According to r²SCAN, CsCuC2 [P4/mmm] has a lowest zone-center optical phonon frequency (negative if imaginary) of 28.69 cm⁻¹.

According to PBEsol, rock-salt CaO [Fm-3m] (-2% biaxial strain in the (111) plane) has a lowest zone-center optical phonon frequency (negative if imaginary) of 294.4 cm⁻¹.

According to PBEsol, NiAs-type AlP (at 8 gigapascals) has a lowest zone-center optical phonon frequency (negative if imaginary) of 225.4 cm⁻¹.

At the r²SCAN level, RuIn<sub>3</sub> [P4<sub>2</sub>/mnm, no. 136] ((110) in-plane biaxial strain of -1.2%) shows a lowest zone-center optical phonon frequency (negative if imaginary) of 49.87 cm⁻¹, a mean κ<sub>lat</sub> (T = 300 K) of 4.093 W/(m K), an in-plane (⊥ c) lattice thermal conductivity at 300 K of 4.329 W/(m K), a κ<sub>L</sub>,c(300 K) of 3.621 W/(m K) and an isotropic average of the lattice thermal conductivity tensor at 300 K in the absence of isotopic disorder of 4.109 W/(m K). Experiment gives unstrained RuIn3 (P42/mnm) a thermal conductivity of 2 W/(m K) (polycrystal, 290 K, steady state). Experiment gives unstrained RuIn3 (P42/mnm) a thermal conductivity of 5.5 W/(m K) (300 K, less the electrons' part, lattice part).

At the PBEsol level, ordered Ga<sub>0.75</sub>Al<sub>0.25</sub>P [P-4m2, no. 115] shows a lowest zone-center optical phonon frequency (negative if imaginary) of 85.73 cm⁻¹, a mean κ<sub>lat</sub> (T = 300 K) of 47.58 W/(m K), an in-plane (⊥ c) lattice thermal conductivity at 300 K of 50.49 W/(m K), a κ<sub>L</sub>,c(300 K) of 41.76 W/(m K) and an isotropic average of the lattice thermal conductivity tensor at 300 K in the absence of isotopic disorder of 49.17 W/(m K).

At the PET-MAD-S 1.6 (machine-learned potential) level, Ba<sub>2</sub>PbSnSe<sub>3</sub>S [Pm, no. 6] (in the unit cell of Ba<sub>2</sub>CaSnSe<sub>3</sub>S) shows a lowest zone-center optical phonon frequency (negative if imaginary) of 20.62 cm⁻¹.

At the r2SCAN+D3(BJ)-ATM level, Zn<sub>2</sub>Sc<sub>3</sub>InO<sub>8</sub> [R-3m, no. 166] (in the unit cell of Zn<sub>2</sub>Al<sub>3</sub>InO<sub>8</sub>) shows a lowest zone-center optical phonon frequency (negative if imaginary) of -63.98 cm⁻¹, an average high-frequency dielectric constant of 4.156, a direction-averaged n(0) of 2.039 and a n<sub>e</sub> − n<sub>o</sub> of 0.026.

According to HSE06, rock-salt TiC (uniaxial [111] strain of +1%) has a lowest zone-center optical phonon frequency (negative if imaginary) of 517.0 cm⁻¹.